Calculated properties

compound	symmetry	system	functional	result	measured
TiBiSc2O6	No. 146	-	revPBE	net magnetic moment μ 0.1 μ_B/atom	-
ordered GeS0.25Se0.75	No. 6	-1% uniaxial strain along [100]	r2SCAN+rVV10	a-axis lattice constant 4.475 Å; b 3.769 Å; unit-cell edge length c 10.88 Å; calculated density 5.061 g cm⁻³; nearest-neighbor distance averaged over all atoms 2.506 Å; distance from germanium to the closest atom in its first coordination shell 2.410 Å	-
cubic CsPbBr3	-	+3% uniaxial strain along [110]	PET-OMAD-S (machine-learned potential)	energy difference ΔE with respect to the unstrained lattice 1.286 meV per atom; applied uniaxial stress (σ > 0 for tension) 0.374 GPa	-
YTaO4	No. 115	at 3 GPa	GW (G0W0@PBE)	theoretical minimum direct band gap 4.247 eV	YTaO4 (C2/c) at ambient pressure: band gap = 5.0 eV (transmittance)
MgHg5S3Se3	P3m1	-	GGA-PBE	formation enthalpy -0.4 eV atom⁻¹	-
L11 NiCu	-	-3.6% biaxial strain in the (0001) plane, other dimensions held	GGA-PBEsol	theoretical band gap Eg 0.0 eV	-
HfO2	P42/nmc	at 8 GPa	rSCAN	directionally averaged hole effective mass (harmonic mean) 0.975 m_0	-
MnFe2	No. 65	-	MEAM (force field)	GH 76.41 GPa; E_Hill 197.2 GPa	-
Mg2YB6	No. 65	-	PET-OMat-S (machine-learned potential)	volume per atom 11 Å³/atom	-
ordered AlSb0.5As0.5	No. 115	-	r2SCAN+D3(BJ)-ATM	electron band mass 0.16 m_0	-
Ta2VO6	No. 65	-	PET-OMat-S (machine-learned potential)	bulk modulus B0 183 GPa	-
Ba2SrTi3O9	No. 65	-0.8% uniaxial strain along [100]	SevenNet-l3i5 (machine-learned potential)	volume per atom 13 Å³/atom	-
PbCaHf2O6	No. 121	-	LDA	theoretical minimum direct band gap 3.317 eV	-
Pb2BiTaO6	No. 38	-	GGA-PBEsol	volume per atom 17 Å³/atom	-
CoAl	Pm-3m	on the lattice of RuAl	LDA	density of electronic states g(E) within roughly 0.2 eV on either side of the Fermi level 0.554 states/eV per atom; avg. Fermi velocity vF 2.556 10⁵ m/s; GH 70.50 GPa; E_Hill 168.7 GPa; elastic modulus C11 159.1 GPa; elastic modulus C12 59.24 GPa	unstrained CoAl (B2, Pm-3m): Young's modulus = 300 GPa (250 K)
Sc2InGaO6	No. 146	+1.5% uniaxial strain along [1-100]	r²SCAN	energy difference ΔE with respect to the unstrained lattice 1.717 meV per atom; applied uniaxial stress (σ > 0 for tension) 3.204 GPa	-
2H-WSSe	No. 186	-	r2SCAN+rVV10	formation enthalpy -0.8 eV atom⁻¹	-
2H-CuAlO2	-	+2% biaxial strain in the (0001) plane, other dimensions held	PBE+D4+U	theoretical minimum direct band gap 3.276 eV	-
YFeSi	No. 129	-	r²SCAN	density of electronic states g(E) within roughly 0.2 eV on either side of the Fermi level 0.804 states/eV per atom	-
ZnPdO2	Pmna	+2% biaxial strain in the (010) plane	HSE06@PBE	theoretical minimum direct band gap 2.774 eV	-
ordered Cd0.875Zn0.125S	No. 156	+1.6% biaxial strain in the (11-20) plane, other dimensions held	PET-OMat-S (machine-learned potential)	energy difference ΔE with respect to the unstrained lattice 4.837 meV per atom; half-trace of the in-plane stress tensor (compression negative) 1.849 GPa	-
Co2InSb	No. 4	-1.5% uniaxial strain along [001]	GGA-PBEsol	volume per atom 15 Å³/atom	-
RbPbI2Br	No. 47	at 3 GPa	optB88-vdW	directionally averaged hole effective mass (harmonic mean) 0.307 m_0	-
Cs2Ag4Cl4IBr	No. 6	-0.8% uniaxial strain along [001]	GGA-PBEsol	maximum distance from Ag to its first-shell neighbors 2.908 Å; mean transverse strain ε_trans 0.222 %	-